Simulation summary

HfZr2MoC4 [No. 8] / r2SCAN / crystal density 8.181 g cm⁻³ / average nearest-neighbor distance 2.260 Å / length of lattice vector a 12.59 Å / unit-cell parameter b 3.227 Å / unit-cell edge length c 5.610 Å / interaxial angle β in the conventional cell 116.0 degrees
indium monotelluride, ultrathin sheet, parallel-stacked bilayer, Te on top of Te / LDA / EA 4.14 eV
Ga2AlInSb4 [Pmm2], 3 + 3 superlattice / PBE / formation enthalpy -0.14 eV per atom
NiPd [No. 129], superlattice, 2/2 stacking / MACE-MPA-0 (machine-learned potential) / isotropic shear modulus μ (Hill approximation) 69.80 GPa / Hill-averaged Young's modulus 185.4 GPa / Hill-averaged Poisson ratio 0.328 / polycrystalline P-wave velocity 5.138 km s⁻¹ / aggregate shear-wave velocity V_S 2.599 km s⁻¹ / θ_D^el 366.4 K
Ni [Fm-3m] / PBE / DOS within ~0.4 eV of E_F 1.551 states/eV per atom / electron spin polarization in an energy window around E_F -68.50 % / maximum spin magnetic moment on a single atom 0.650 Bohr magnetons / isotropically averaged Drude plasma energy 6.987 eV / direction-averaged ρλ 4.169 10⁻¹⁶ Ω m²; vs experimental value: ordered moment 0.62 μB (for Ni, neutron scattering), plasma energy 4.9 eV; Ni (Fm-3m): product of resistivity and mean free path 18.3 10⁻¹⁶ Ω m² (film, 295 K, by Fuchs' model, Fuchs-Sondheimer fit of resistivity against thickness)
Cr2S2Se, ultrathin sheet, parallel-stacked bilayer, S on top of S / LDA / total magnetic moment per atom 0.80 μB per atom
Sb2SeTe2, sheet, two layers, turned 180°, Te over Se / r2SCAN+D3(BJ) (remark: doubtful) / VBM depth below vacuum 5.44 eV
PtRuNi2Si2Ge2 [No. 1], superlattice, 2/2 stacking / PBE / volume per atom 14.2 Å3/atom
PtClBr, ultrathin sheet, bilayer, parallel stacking, Br over Cl / PBE+D3(BJ) / length of lattice vector a 3.770 Å / average nearest-neighbor distance 2.560 Å / thickness d from the bottommost to the topmost atom 8.866 Å / center-to-center interlayer distance 6.115 Å
BeBrCl [Pban], 2 + 2 superlattice / PBE+D3(BJ) / effective mass of electrons 0.48 m0
lead iodide, ultrathin sheet, parallel-stacked bilayer, I on top of I / revPBE+D3 / VBM depth below vacuum 6.24 eV
gallium selenide, ultrathin sheet, bilayer, one layer rotated by 180°, Se at the hollow site / MACE-MPA-0+D3(BJ) (machine-learned potential) / interlayer binding energy of the bilayer 0.316 J/m²
PtNiSiGe [No. 4], superlattice, 2/2 stacking / LDA / volume per atom 13.8 Å3/atom
gallium(II) sulfide, ultrathin sheet, bilayer, parallel stacking, S over Ga / HSE06@PBE / VBM depth below vacuum 6.45 eV
titanium diselenide, ultrathin sheet / optB88-vdW / formation enthalpy -1.13 eV per atom
ordered ZnSe0.5Te0.5 [No. 156] / PET-OMat-S (machine-learned potential) / elastic stiffness constant C44 18.79 GPa / highest phonon frequency at q = 0 for the cell used in the calculation 196.5 1/cm / Hill-averaged Poisson ratio 0.292 / polycrystalline P-wave velocity 3.817 km s⁻¹ / aggregate shear-wave velocity V_S 2.070 km s⁻¹ / θ_D^el 230.4 K
Sr2ZrTiO6 [P4/mmm], 2 + 2 superlattice / PET-OMAD-S (machine-learned potential) / volume per atom 13.0 Å3/atom
InGa2AlAs2P2 [No. 6], superlattice, 2/2 stacking / PBEsol+D3(BJ) / m_h* (harmonic average over directions) 0.169 m0
WSeTe, ultrathin sheet, two monolayers stacked with a 180° twist, tellurium above selenium / HSE06 / theoretical bandgap 1.27 eV
TaMo [No. 221], superlattice, 1/1 stacking / PBEsol / DOS within ~0.4 eV of E_F 0.665 states/eV per atom / isotropically averaged Drude plasma energy 8.168 eV / direction-averaged ρλ 6.710 10⁻¹⁶ Ω m²
indium monoselenide, ultrathin sheet, two monolayers stacked with a 180° twist, selenium above indium / HSE06@PBE / VBM depth below vacuum 6.03 eV
ordered InSe0.5S0.5, ultrathin sheet, two monolayers stacked with a 180° twist, sulfur above selenium / BLYP+D3(BJ) (remark: doubtful) / VBM depth below vacuum 5.36 eV
InGaPAs [No. 25], superlattice, 3/3 stacking / PBEsol / m_h* (harmonic average over directions) 0.078 m0 / isotropic shear modulus μ (Hill approximation) 36.38 GPa / Hill-averaged Young's modulus 92.61 GPa / Hill-averaged Poisson ratio 0.273 / empirically estimated Vickers hardness 5.494 GPa / polycrystalline P-wave velocity 4.809 km s⁻¹
Y2In [P63/mmc] / vdW-DF2 (remark: doubtful) / DOS within ~0.4 eV of E_F 1.141 states/eV per atom
molybdenum ditelluride, ultrathin sheet, two stacked monolayers, same orientation, tellurium over hollow sites / PBE (remark: doubtful) / VBM depth below vacuum 4.75 eV
HfZr2MoC2N2 [Pm], 2 + 2 superlattice / LDA / DOS within ~0.4 eV of E_F 0.385 states/eV per atom
WSSe, ultrathin sheet, bilayer, parallel stacking, S over Se / MACE-MPA-0+D3(BJ) (machine-learned potential) / interlayer binding energy of the bilayer 0.346 J/m²
ZnTiCSe [No. 25] / LDA / formation enthalpy -0.13 eV per atom
Ru2Pt2GeSi3 [No. 6] / PBE / formation enthalpy -0.59 eV per atom
V2GaP [No. 194] / LDA / DOS within ~0.4 eV of E_F 0.645 states/eV per atom
iron monoboride [No. 63] / rev-vdW-DF2 / DOS within ~0.4 eV of E_F 0.797 states/eV per atom / electron spin polarization in an energy window around E_F -47.66 % / maximum spin magnetic moment on a single atom 1.335 Bohr magnetons; vs experimental value: FeB (Pnma): ordered moment 1.1 μB (for Fe, 4 K, magnetisation)
VPO3, sheet, two layers, turned 180°, O over O / LDA (remark: doubtful: the cells may be in different spin or electronic states, so their differences needn't come from the stated change) / EA 4.84 eV